DFT results

We ran MACE-MPA-0 (machine-learned potential) on Se4TiZr in #115 and found that its volume per atom is 23 Å³ per atom. In experiments on Se4TiZr (P2/m), the volume is 23.13 Å³/atom (diffraction).

We ran DFT-PBE on FeCoNi in Imm2 (remark: doubtful: it includes the strain energy of another functional's geometry) and found that its E_f is 0.0 eV atom⁻¹.

When In2AlGaSSe3 in P3m1 (-1.6% uniaxial strain along [1-100]) is calculated with PBE+D3(BJ), the direction-averaged hole mass mh (harmonic mean) is 0.280 mₑ, the strain energy per atom is 1.505 meV atom⁻¹ and the uniaxial normal stress (compression negative) is -1.127 GPa.

When BiGaGe2Se5 in #156 is calculated with SCAN (remark: doubtful: it includes the strain energy of another functional's geometry), the E_f is -0.3 eV atom⁻¹.

When Co2NiCu2 in Imm2 (+0.5% biaxial strain in the (010) plane) is calculated with EAM (force field), the strain energy per atom is 0.297 meV atom⁻¹ and the direction-averaged in-plane stress σip (positive for tension) is 0.828 GPa.

We ran DFT-PBE on ScIn2GaO6 in R3 (-3% biaxial strain in the (0001) plane) (remark: doubtful) and found that its strain energy per atom is 24.25 meV atom⁻¹.

We ran DFT-r2SCAN on In2Mn4O9 in #12 and found that its computed band gap on the k-point mesh, which may exceed the true gap (0 if below 0.1 eV) is 0.14 eV.

We ran r2SCAN+D4 on Na2O3Si in #36 ((010) biaxial strain, ε∥ = +2%, ε⊥ = 0) (remark: doubtful) and found that its direction-averaged hole mass mh (harmonic mean) is 3.375 mₑ.

When wurtzite MgSe in P63mc is calculated with DFT-r2SCAN, the direction-averaged hole mass mh (harmonic mean) is 0.625 mₑ and the melting temperature is 1633 K. Experiment gives MgSe (rock salt, Fm-3m) a melting point of 1560 K.

When Au2CuSn in #11 is calculated with PET-MAD-S 1.6 (machine-learned potential), the K0 is 93 GPa.

We ran GFN1-xTB (tight binding) on AsIn2P in #8 (-1% [100] uniaxial strain) and found that its strain energy per atom is 0.454 meV atom⁻¹ and its uniaxial normal stress (compression negative) is -0.540 GPa.

We ran PET-OMat-S+D3(BJ) (machine-learned potential) on HfO4Zr in #59 (+1% [100] uniaxial strain) and found that its strain energy per atom is 0.862 meV atom⁻¹ and its uniaxial normal stress (compression negative) is 2.419 GPa.

When BaAg2Se2 in I4/mmm is calculated with DFT (LDA), the volume per atom is 23 Å³ per atom.

When Bi3In5 in #160 is calculated with PBE+D3, the density of states within about 0.2 eV of the Fermi energy is 0.487 states/eV per atom.

When Fe2SiO4 in Fmm2 (+2.25% shear strain between [010] and [100]) is calculated with DFT (LDA), the net magnetic moment μ is 0.0 μB/atom.

When AlGaIn4N6 in #8 is calculated with DFT-r2SCAN, the volume per atom is 14 Å³ per atom.